Calculated properties

[r²SCAN] Ti5SiSb2 (110) (I4/mcm, tetragonal): work function = 4.10 eV
[Boltzmann equation in r²SCAN+rVV10] HgZn3Te4 (Pmn21): share of the lattice thermal conductivity that is tunnelling between modes at 300 K by the Boltzmann equation in r2SCAN = 4.38 %, ratio of the best direction's lattice thermal conductivity to the worst's at 300 K by the Boltzmann equation in r2SCAN = 1.41, lattice thermal conductivity in its worst direction at 300 K by the Boltzmann equation in r2SCAN = 2.05 W/(m K), mean width of the phonons, as a share of their frequency, at 300 K by the Boltzmann equation in r2SCAN = 1.64 %, mean lattice thermal conductivity at 300 K by the Boltzmann equation in r2SCAN = 2.47 W/(m K)
[HSE] Nd2GeBr2 (P-3m1, trigonal) (remark: 4f levels left out): calculated least direct gap = 0.73 eV
[r²SCAN] Na2TiGeO5 (P4/nmm, tetragonal): density = 3.61 g/cm³, energy above competing phases = -12 meV/atom, cohesive energy = 5.21 eV/atom; vs experimental value: density 3.56 g/cm³ (single crystal, X-ray density, X-ray diffraction)
[r²SCAN] aragonite CaCO3: formation energy = -2.43 eV/atom; vs experimental value: formation enthalpy -1207.1 kJ/mol, or -2.5022 eV/atom (aragonite)
[r²SCAN] NaZn2GaSe4 (I-42m): density = 4.54 g/cm³, energy above competing phases = 49 meV/atom
[HSE] NiVF6 (R-3, rhombohedral): calculated least direct gap = 3.36 eV
[r²SCANh] β-LuBO3: net magnetic moment = 0.00 μB/atom
[r²SCAN] MnFeAl4 (P4/mmm), (001) surface: surface energy = 1.50 J/m2
[GGA-PBEsol] Fe5Al4 (I4/mmm): mean spin polarisation of a current that phonons alone scatter = 62 %, largest spin polarisation along any direction of a current that phonons alone scatter = 64 %, size of the mean spin polarisation of a current that phonons alone scatter = 62 %, phonon-limited resistivity at 300 K along the best direction = 23.41 μΩ cm
[HSE06+D3] 2H-SnS2 (P-3m1) (remark: without LO-TO splitting): highest zone-center phonon frequency = 355 cm-1; vs experimental value: highest zone-centre phonon 339 cm⁻¹ (single crystal, room-temperature far-infrared reflectivity)
[r²SCAN+rVV10] Nb8Mo (Fmmm), (010) surface: work function = 3.71 eV
[isotropic Eliashberg theory in r²SCAN] MgSc2S3 (P-3m1, trigonal): superconducting temperature by isotropic Eliashberg theory in r2SCAN = 2.5 K
[HSE] Lu2ZrO5 (Cmcm, orthorhombic): calculated least direct gap = 5.97 eV, calculated band gap with spin-orbit coupling = 5.78 eV
[r²SCAN] Y3GaO6 (R-3): shear modulus = 64 GPa, Young's modulus = 169 GPa
[r²SCAN+rVV10] Sc2SiSe (100) (I4_1/amd, tetragonal): surface energy = 0.89 J/m2
[r²SCAN+rVV10] CdZn3Se4 (P-43m, cubic): lowest optical vibration at Γ = 54 cm⁻¹, highest vibration at Γ, with the longitudinal shift = 241 cm⁻¹, mean frequency of the polar vibrations = 196 cm⁻¹
[r²SCAN] Y2Te3 (Fddd): net magnetic moment = 0.00 μB/atom
[r²SCAN+rVV10] Li3YIn4 (R32, rhombohedral): net magnetic moment = 0.00 μB/atom
[r²SCAN] ZrTa5C6 (10-1) (C2/m, monoclinic): work function = 3.42 eV
[r²SCAN+rVV10, with independent particles] TmAsSe (P4/nmm), gap: HSE06, wavelength: 248, period: 100, width: 30, height: 225: film's refractive index n at 248 nm = 2.67, film's extinction coefficient k at 248 nm = 1.95
[r²SCAN] V3Sn (Pm-3n, cubic): shear modulus = 74 GPa, Young's modulus = 184 GPa
[HSE] Ca3Ta2O8 (I4_1/a, tetragonal): volume = 13.2 Å³/atom
[r²SCAN] In6TeO12 (R-3, rhombohedral): volume = 12.3 Å³/atom
[r²SCAN] AcHg2O (P21/m), (001) surface: surface energy = 0.55 J/m2
[an independent-particle absorption spectrum (r²SCAN, shifted to HSE06's gap)] LaCuOTe (P4/nmm, tetragonal): calculated height of the onset of absorption above the band gap = 0.20 eV, birefringence at 589 nm = 0.137, refractive index at 589 nm = 3.00
[r²SCANh] MgGeP2 (I-42d, tetragonal): volume = 21.9 Å³/atom
[r²SCAN] C40 TaGe2: density = 11.27 g/cm³, energy above competing phases = 26 meV/atom, cohesive energy = 5.41 eV/atom, states at Fermi level = 0.39 per eV per atom; vs experimental value: density 11.392 g/cm³ (CrSi2 type, X-ray density)
[HSE06 with spin-orbit coupling] RbCd4As3 (R-3m, rhombohedral): band gap by HSE06 with spin-orbit coupling = 0.00 eV, inversion energy by HSE06 (negative if inverted) = -0.04 eV
[the Bethe-Salpeter equation (on r²SCAN's bands)] Li2CdI4 (Pnma, orthorhombic): binding energy of the lowest singlet exciton by the Bethe-Salpeter equation = 0.494 eV, height of the first bright exciton above the lowest singlet = 0.000 meV, separation of the lowest singlet from the first that isn't dark = 0.000 meV, total oscillator strength of the first bright exciton = 0.83 per nm³, best-polarised oscillator strength of the first bright exciton = 2.5 per nm³
[r²SCAN] ZrIrGe (Pnma): density = 11.75 g/cm³, energy above competing phases = -96 meV/atom, cohesive energy = 6.52 eV/atom, states at Fermi level = 0.58 per eV per atom
[r²SCAN] Ti3Al2O (520) (P4_132, cubic): work function = 3.87 eV